First-principles data

| Formula | Space group | Method | Volume per atom [Å³ per atom] | measured |
|---|---|---|---|---|
| Sm2IrB3 | P6/mmm | r2SCAN | 15 | - |
| Ta4C3 | R3m | r2SCAN | 12 | - |
| RuZn6 | Fm-3m | r2SCAN | 15 | - |
| cubic perovskite SrNbO3 | Pm-3m | r2SCAN+rVV10 | 13 | SrNbO3 (Pnma): volume = 13.07 Å³/atom (diffraction) |
| Ag2O3 | Fdd2 | r2SCAN | 13 | volume = 12.36 Å³/atom (diffraction) |
| Cs2Ca2(SO4)3 | P213 | r2SCAN | 16 | - |
| Ca2Y3Ge3 | P6_3/mcm | r2SCAN | 26 | - |
| CrZr31O15N33 | P1 | r2SCAN | 13 | - |
| Ca11Pb2Ge17O48 | P1 | HSE06 | 12 | - |
| CsLa2RuTe2 | P-3m1 | r2SCAN | 37 | - |
| ZrAg3 | I4/mmm | r2SCAN | 18 | - |
| CrC16S7F48 | Cm | r2SCAN+rVV10 | 13 | - |
| Pt4Cu3Sb | R-3m | r2SCAN | 15 | - |
| LaCuMo2O8 | C2 | r2SCAN | 13 | - |
| ThSiN | R-3m | r2SCAN | 19 | - |
| MgCdBe2S4 | Pc | r2SCAN | 19 | - |